Calculated properties

We ran PBEsol on NiAs-type TiAs and found that its ρ_0 × λ (∥ c) is 8.989 10⁻¹⁶ Ω m².

We ran HSE06@PBE on InBN2 (P-4m2) and found that its theoretical E_g is 2.0 eV.

When Cu (Fm-3m) is calculated with r2SCAN, the volume is 11 Å3/atom. When Cu (Fm-3m) is measured, the volume is 11.81 Å³/atom (diffraction).

When wurtzite CdTe (P63mc) is calculated with optB88-vdW, the G_H is 10.43 GPa, the E_Hill is 28.72 GPa, the elastic constant C11 is 52.92 GPa, the elastic constant C12 is 35.90 GPa and the elastic constant C13 is 27.26 GPa. In the lab, CdTe (F-43m) shows a shear modulus of 14.2 GPa and a Young's modulus of 35.9 GPa (ceramic, 298 K, hot pressed).

We ran PBEsol on AuInO2 (P6_3/mmc) and found that its volume is 15 Å3/atom.

When Sc2SeS (P4/mmm) is calculated with LDA, the density of electronic states g(E) within roughly 0.4 eV on either side of the Fermi level is 0.514 states/eV per atom.

When ZrTaB2 (P4/mmm) is calculated with MACE-MPA-0 (machine-learned potential), the G_H is 130.8 GPa, the E_Hill is 328.1 GPa, the elastic constant C11 is 383.1 GPa, the elastic constant C12 is 192.2 GPa, the elastic constant C13 is 91.97 GPa and the elastic constant C33 is 484.7 GPa.

We ran PBEsol on zinc-blende CdS (F-43m) (+2.4% biaxial strain in the (001) plane) and found that its volume is 25 Å3/atom. Experiment gives unstrained CdS (F-43m) a volume of 24.81 Å³/atom (diffraction).